Computed values

VMo2CrO6 in R3, Mn substituting for Cr, 1 in 4
functional: r2SCAN
remark: doubtful: it includes the strain energy of another functional's geometry
ΔE_sub: 1.0 eV

Ru3V2Zn in #123, substitutional gold impurity at the ruthenium site (next to 6 Ru and 8 V), sublattice concentration 1/12
functional: r2SCAN
mean density of states in a window of roughly ±0.4 eV centred on E_F: 0.594 states/eV per atom

La8CuSn2 in P-1
functional: PBEsol
Debye temperature derived from elastic moduli: 139.6 K

B2Co5Si in #69, neutral antisite boron on the silicon sublattice, 32-atom supercell, referenced to the pure elements
functional: HSE06
remark: doubtful: it includes the strain energy of another functional's geometry
E_form: 0.9 eV

Ag5Al7Y in #5, neutral silver-site vacancy (next to 4 Ag and 6 Al), 26-site supercell
functional: OFR2
mean density of states in a window of roughly ±0.4 eV centred on E_F: 0.275 states/eV per atom

wurtzite magnesium telluride, substitutional titanium impurity at the magnesium site, sublattice concentration 1/24
functional: r2SCAN
a-axis lattice constant: 4.580 Å
c: 7.457 Å
average nearest-neighbor distance at the 4-coordinate dopant site: 2.815 Å
atomic volume change ΔΩ/Ω_0: 0.144 %

Au2BaGa2 in #139, (100) face, film 9.1 angstroms in thickness
functional: r2SCAN
γ_surf: 0.8 J/m²

AlCoMn2 in #216, substitutional lithium impurity at the cobalt site, sublattice concentration 1/8
functional: r2SCAN
remark: doubtful
ΔE_sub: 1.1 eV

N4YZr4 in #87
functional: HSEsol
mean density of states in a window of roughly ±0.4 eV centred on E_F: 0.285 states/eV per atom

N2Sc3Sn2Zr in #156, neutral nitrogen-site vacancy (next to 3 Sc and 3 Zr), 32-atom supercell, referenced to the pure elements
functional: PBEsol
E_form: 4.7 eV

Mo2S8TaV in #187, neutral sulfur-site vacancy (site 4 of 4), 36-site supercell
functional: HSE06+D3(BJ)
mean density of states in a window of roughly ±0.4 eV centred on E_F: 0.173 states/eV per atom
spin polarization near the Fermi level: -13.07 %
M_tot per cell: 1.048 μB
highest spin magnetic moment among all atomic sites: 0.323 μB

Ti5Re3 in Pmm2
functional: BLYP
remark: doubtful: it includes the strain energy of another functional's geometry
E_form: -0.2 eV/atom

A15 Mo3Pt in #223, substitutional nickel impurity at the molybdenum site, sublattice concentration 1/24
functional: r2SCAN
ΔE_sub: 0.3 eV

YSc2InN4 in Cmmm
functional: AM05
calculated widest band gap in the vicinity of the Fermi level: 0.692 eV
calculated HOMO-LUMO gap: 0.692 eV

Pb2SeTe in #141
functional: BLYP
calculated E_g: 0.5 eV
experimental value: PbSe0.5Te0.5 (alloy, Fm-3m): band gap = 0.3 eV (300 K, optical gap)

Co5Mo2Rh in #38
functional: HISS
mean density of states in a window of roughly ±0.4 eV centred on E_F: 0.385 states/eV per atom
spin polarization near the Fermi level: 3.30 %
highest spin magnetic moment among all atomic sites: 1.995 μB